| formula | space group | case | functional | remark | mean atomic volume [Å^3/atom] | measured |
|---|---|---|---|---|---|---|
| Ca2HfO4 | I4/mmm | - | rSCAN | - | 14 | - |
| perfluoronaphthalene (C10F8) | - | - | PET-MAD-S 1.6+D3(BJ) (machine-learned potential) | - | 12 | volume = 11.76 Å³/atom (100 K, diffraction) |
| Cd4HgO5 | C2/m | +1.2% biaxial strain in the (001) plane | r2SCAN meta-GGA | - | 14 | - |
| V2TaNbO8 | Cmm2 | spins alternating (110) planes | DFT (PBEsol) | - | 11 | - |
| TiAgAl | P6_3/mmc | - | PET-OMat-S (machine-learned potential) | - | 17 | - |
| monoclinic Ba2BiTaO6 | - | +2% uniaxial strain along [100] | rev-vdW-DF2 | - | 16 | - |
| CBr2OS | P2_1/c | - | r2SCAN+D3(BJ) | - | 24 | - |
| ZrTa2SiC4 | R3m | - | PET-OMat-S (machine-learned potential) | - | 11 | - |
| In4BAs3Sb2 | Cm | +1% biaxial strain in the (001) plane | DFT (PBEsol) | - | 27 | - |
| RuIrNi4Al2C | P4/mmm | +2.4% uniaxial strain along [110] | DFT (PBEsol) | - | 12 | - |
| KMnF3 | I4/mcm | -1.5% uniaxial strain along [001] | DFT (PBEsol) | not the ground state | 14 | unstrained KMnF3 (Pm-3m): volume = 14.68 Å³/atom (240 K, diffraction) |
| Zr2Ni3Cu3 | R32 | - | r2SCAN meta-GGA | - | 14 | - |
| BaSrY2O5 | P-1 | P-1 order with 0% unlike pairs | HSE06 hybrid DFT | - | 17 | - |
| Ti2IrSi2 | P4/mbm | - | SevenNet-0 (machine-learned potential) | - | 15 | - |
| NbNi3Ge2 | P6_3/mmc | - | r2SCAN meta-GGA | - | 13 | - |
| CBr2Se4 | Pna2_1 | - | r2SCAN+D3(BJ) | - | 27 | volume = 26.82 Å³/atom (diffraction) |